Q: What does r2SCAN meta-GGA give for interstitial O in rutile SnO2 (P42/mnm) (charge 0)?
A: The Bader partial charge q on one oxygen atom lying 0.0 Å from the defect center is -0.71 e, the Bader partial charge q on one oxygen atom lying 1.5 Å from the defect center is -0.71 e, the Bader partial charge q on one tin atom lying 2.0 Å from the defect center is 2.58 e, the Bader partial charge q on one tin atom lying 2.2 Å from the defect center is 2.61 e, the Bader partial charge q on one oxygen atom lying 2.5 Å from the defect center is -1.28 e and the Bader partial charge q on one oxygen atom lying 2.6 Å from the defect center is -1.27 e.

Task: estimate the DFT-LDA result for Ba-doped SrTiO$_{3}$ perovskite (1 Ba replacing Sr per 4 f.u.) ((111) film clamped to the lattice of SrRuO3, space group Pm, pseudocubic axes a ≤ b ≤ c) (remark: not checked against measurements; functionals disagree on how polar it is; for one orientation of the dopants; the cell is polar, so this may be a frozen ferroelectric's response; its symmetry isn't settled; omits the quantum motion that keeps real SrTiO3 non-polar; includes local shifts around the defects).
Answer: ionic contribution to the polarization based on formal charges 6.9 μC/cm²

Q: What does r²SCAN ΔSCF give for a phosphorus atom occupying an aluminum lattice site ($\mathrm{P_{Al}}$) in w-aluminium nitride (charge 0, atom: P with 3 N at 1.78 Å, part of the defect) (remark: such values missed their lab check, which had only other elements)?
A: The P 2p core-level binding energy shift relative to substitutional P on the Al site in charge state +2 is -3.31 eV, the P 2p BE shift due to initial-state effects, relative to the P-on-Al defect at q = +2 is -3.22 eV and the final-state contribution to the P 2p core-level shift relative to P on the Al site in charge state +2 is -0.09 eV.

Task: estimate the r²SCAN on r²SCAN+rVV10 geometries result for a surface Al atom (bonded to 6 Ru and 3 Al, and to O of the adsorbate; 0.1 Å above the adsorbate-free surface's top heavy atom) beside reacted Si(OEt)4 (split into C6H15O3Si (on Al and Ru) and C2H5O (on Al and Ru)) on clean RuAl(110) (coverage 1.00 per nm²) (remark: other products may be lower).
Answer: net Bader charge of the aluminum atom in the ground state 1.98 e and Q$_{Bader}$ of Al (final state, incl. core-hole charge) 0.80 e

Q: What does r²SCAN+rVV10 give for polar orthorhombic (Pca21) HfO2 with Si on 3.12% of the cation sites (stress-free, one quasi-random Hf31SiO64 cell) (remark: not checked against measurements)?
A: The a-axis length is 5.245 Å, the b lattice parameter is 5.002 Å and the unit-cell parameter c is 5.031 Å.

Task: estimate the DFT (PBEsol) result for Cl on O's site in a stack of amorphous SiO$_{2}$ between W(110) electrodes with 1.8 more O per nm² (2.2 Å from the electrode's outer plane at interface 1, at a site bonded to 1 Si + 2 W, 8.8×10¹³ per cm²) (remark: one site in one model; the defect moves or rebonds away from this site; only its sign was checked against measurements).
Answer: electron Schottky barrier shift (positive if the effective work function rises) 0.13 eV

Q: What does DFT (PBEsol) give for strontium digermanide (P-3m1)?
A: The unit cell dimension a is 4.111 Å and the c-axis length is 5.059 Å.
In the lab, it shows a = 4.104, c = 5.165 Å (diffraction).

Task: estimate the PBEsol on r²SCAN geometries result for an extra Mo atom in hydrogenated amorphous silicon carbide (SiC:H) with 42% H (charge +1, Fermi level at mid-gap, mean over cells' lowest sites) (remark: not checked against measurements; the glass is a bond-switching model).
Answer: formation energy with μ_Mo = E(bulk Mo) 3.14 eV and solution energy (atomic Mo reference) -3.97 eV

Task: estimate the r²SCAN + a Boltzmann size-effect model result for AlMgSi (Pnma) ((100) top surface, current along [010], single crystal with fully diffuse surfaces) (remark: not checked against measurements; its bulk resistivity comes from a calculation that missed its lab check).
Answer: 295 K resistivity of a square nanowire, 5 nm × 5 nm cross-section 24.2 micro-ohm cm, 295 K resistivity of a square nanowire, 10 nm × 10 nm cross-section 16.4 micro-ohm cm and 295 K resistivity of a square nanowire, 20 nm × 20 nm cross-section 12.2 micro-ohm cm

Q: What does RPBE//rev-vdW-DF2 give for the reaction Zn(C2H5)(hfac)* → Zn(hfac)* + C2H5* on Ir(111) (hfac: hexafluoroacetylacetonate)?
A: The E$_{a}$,app (from the gas-phase reactant) is 0.22 eV.

Task: estimate the rev-vdW-DF2 result for Ta(CH$_{3}$)$_{2}$Cl$_{2}$/ε-TaN(10-11) (N-terminated surface) (remark: some starts fell apart, so it may be short-lived).
Answer: shortest Ta–N bond length between adsorbate and surface 1.97 Å, shortest Ta-Ta bond length at the adsorbate/surface interface 2.90 Å, shortest C–Ta bond length between adsorbate and surface 2.56 Å, shortest H–Ta bond length between adsorbate and surface 2.19 Å, shortest Cl–Ta bond length between adsorbate and surface 2.47 Å and maximum Ta-C bond length within the adsorbate 2.24 Å

Task: estimate the HSE06-D3//r²SCAN+rVV10 result for Ta(NMe2)5 adsorbed on Si(111), with one CH3 on each top Si atom (coverage 0.87 per nm², intact) (remark: not checked against measurements).
Answer: ΔE$_{ads}$ (negative means binding) -0.65 eV